PET-MAD-S 1.6 (machine-learned potential) gives InAl2As3 in Imm2, No. 44 (-3.6% biaxial strain in the (001) plane) a ΔE vs. the undeformed cell of 19.95 meV per atom and an average of the two in-plane principal stresses (tension taken as positive) of -3.783 GPa.
rMS-RPBEl gives CoRh2Pt in I-4m2, No. 119 (remark: doubtful: it includes the strain energy of another functional's geometry) a formation energy per atom of -0.04 eV/atom.
DFT-PBEsol gives SnHgS2 in P-3m1, No. 164 a modulus of rigidity (Hill average) of 13.79 GPa, an aggregate Young's modulus Y (VRH) of 34.61 GPa, an elastic stiffness constant C11 of 84.44 GPa, an elastic stiffness constant C12 of 23.61 GPa, an elastic stiffness constant C13 of 7.57 GPa and an elastic stiffness constant C33 of 20.22 GPa.
MACE-MPA-0 (machine-learned potential) predicts that Ga4AlNAs4 in R3m has an elastic stiffness constant C11 of 78.55 GPa, an elastic stiffness constant C12 of 81.65 GPa, an elastic stiffness constant C13 of 42.18 GPa, an elastic stiffness constant C33 of 139.4 GPa and an elastic stiffness constant C44 of 25.28 GPa.
r2SCAN+D3(BJ) gives TiReS3Se in P3m1, No. 156 a calculated energy band gap of 0.00 eV.
rVV10 gives W3S2Se4 in P3m1, No. 156 a cell volume per atom of 20.4 Å³/atom.
DFT (r2SCAN) predicts that Ag2CuAl in P4mm has a cell volume per atom of 15.1 Å³/atom.
DFT-PBEsol gives Ta3NbW2Mo2 in Pmm2, No. 25 (remark: without LO-TO splitting) a highest optical phonon frequency at Γ of 251 cm⁻¹.
MS2 predicts that TaNbMoAu in F-43m, No. 216 has a density of states within about 0.2 eV of the Fermi energy of 0.791 states/eV per atom and a Fermi velocity averaged over the Fermi surface of 3.870 10⁵ m/s.
rev-vdW-DF2 predicts that TaRu in Pnma has a cell volume per atom of 15.9 Å³/atom. When TaRu (P4/mmm) is measured, the volume is 15.37 Å³/atom (diffraction).
MEAM (force field) predicts that VPt in P4/mmm, No. 123 has a cell volume per atom of 14.0 Å³/atom. Measurements on it find a volume of 14.08 Å³/atom (diffraction).
DD-r2SCANH predicts that LiBeP in F-43m has a calculated smallest valence-to-conduction band gap at the same k-point of 3.785 eV.
hybrid DFT (HSE06) predicts that Rb2NaScCl6 in Fm-3m has a calculated smallest valence-to-conduction band gap at the same k-point of 5.581 eV.
rVV10 gives TiMoSe3Te in P3m1, No. 156 (remark: without LO-TO splitting) a highest optical phonon frequency at Γ of 296 cm⁻¹.
DFT-PBEsol gives KPS in P21/m, No. 11 (remark: without LO-TO splitting) a highest optical phonon frequency at Γ of 548 cm⁻¹.
DFT-PBEsol gives Pb2AlTaO6 in Fm-3m, No. 225 a hole effective mass (harmonic mean over directions) of 0.429 m_e, a modulus of rigidity (Hill average) of 97.32 GPa, an aggregate Young's modulus Y (VRH) of 248.9 GPa, an elastic stiffness constant C11 of 295.0 GPa and an elastic stiffness constant C12 of 133.8 GPa.
DFT (r2SCAN) predicts that Ge3Si in Pmma, No. 51 (remark: without LO-TO splitting) has a highest optical phonon frequency at Γ of 405 cm⁻¹.
PET-OMat-S (machine-learned potential) predicts that LaYSb2B2N2 in P4mm, No. 99 has a formation energy per atom of -0.39 eV/atom.
DFT (r2SCAN) predicts that SnPb3S3Se in R3m, No. 160 has a cell volume per atom of 26.8 Å³/atom.
DFT (r2SCAN) predicts that In2GaNSb2 in P3m1, No. 156 (+3% biaxial strain in the (11-20) plane) has a polarization-averaged intraband plasma energy of 2.001 eV, a bulk resistivity × MFP, directional mean of 71.14 10⁻¹⁶ Ω m², a ΔE vs. the undeformed cell of 12.76 meV per atom and an average of the two in-plane principal stresses (tension taken as positive) of 2.424 GPa.
DFT-PBEsol predicts that K2AgAs in Cmcm, No. 63 has a frequency of the highest optical mode at Γ in the computed cell of 228.3 cm⁻¹.
DFT (r2SCAN) gives SrHfAu2 in P4/mmm a softest optical mode frequency at q = 0 (negative if unstable) of 64.56 cm⁻¹.
DFT (r2SCAN) gives Na2AgAsTe4 in I-4 a cell volume per atom of 33.0 Å³/atom.
rVV10 predicts that Ge2SnS2Se4 in P3m1, No. 156 has a K_0 of 37 GPa.